DFT results

wurtzite HgTe (space group P63mc) was studied in SevenNet-l3i5 (machine-learned potential), where its bulk modulus K equals 33 GPa. Experiment gives HgTe (zincblende, F-43m) a bulk modulus of 42.3 GPa. Within LDA, S2TeZn3 (space group P3m1) is found to have a θ_D from elastic constants of 286.7 K. Within GFN1-xTB (tight binding), GeN8Si4Zr (space group R3m) is found to have an average volume per atom of 9.7 Å3/atom. Within HSE, molybdenum titanium telluride (MoTiTe4) (space group P4/mmm) is found to have a calculated bandgap of 0.00 eV. Na2CaH2Cl2 (space group P4/mmm) was studied in PBE+D3(BJ), where its direction-averaged hole mass m_h (harmonic mean) equals 1.103 m₀. O8SiSn2Ti (space group P3m1) (at p = 1 GPa) was studied in PBE+U, where its direction-averaged hole mass m_h (harmonic mean) equals 3.040 m₀. Cd6S2SeTe3 (space group Cm) (under biaxial strain of +2% in the (001) plane) was studied in LDA, where its average volume per atom equals 29.3 Å3/atom. CSi4 (space group Imma) was studied in GGA-PBEsol, where its enthalpy of formation equals 0.49 eV/atom. Within SevenNet-l3i5 (machine-learned potential), the Mg-Ag compound MgAg (space group R-3m) is found to have an enthalpy of formation of -0.12 eV/atom. As measured, MgAg (B2, Pm-3m) has a formation enthalpy of -37.6 kJ/mol. CsAsCl4 (space group Cmmm) was studied in HSE06@PBE, where its calculated bandgap equals 2.88 eV. C3Sn (space group P-4m2) was studied in r²SCAN, where its calculated bandgap equals 0.40 eV. L12 yttrium trialuminide (space group Pm-3m) was studied in GGA-PBEsol, where its bulk modulus K equals 81 GPa. GeWO5 (space group Pmm2) was studied in GGA-PBEsol, where its D_calc equals 6.569 g/cc, its average nearest-neighbor distance equals 1.834 Å, its lattice parameter along the a axis equals 3.644 Å, its cell parameter along the b axis equals 7.406 Å, its unit-cell parameter c equals 6.303 Å and its avg. 1NN shell distance (Ge site) equals 2.105 Å. Within GGA-PBE, SiC (space group P3m1) (-1.5% biaxial strain in the (0001) plane) (remark: without LO-TO splitting) is found to have a highest Γ-point phonon frequency of 924 cm⁻¹. Experiment gives unstrained SiC (3-layer polytype, F-43m) a highest zone-centre phonon of 795 cm⁻¹ (Raman). Cd3SSeTe (space group P3m1) (at the lattice parameters of Hg3SSeTe) was studied in GGA-PBE, where its average nearest-neighbor distance equals 2.680 Å and its mean distance between the cadmium site and the 4 closest atoms equals 2.739 Å. Within GGA-PBE, LaPt3B (space group P6/mmm) (-0.8% biaxial strain in the (0001) plane) is found to have a DOS within ~0.2 eV of E_F of 0.399 states/eV per atom, a strain energy per atom of 1.086 meV per atom and an average of the two in-plane principal stresses (tension taken as positive) of -2.063 GPa.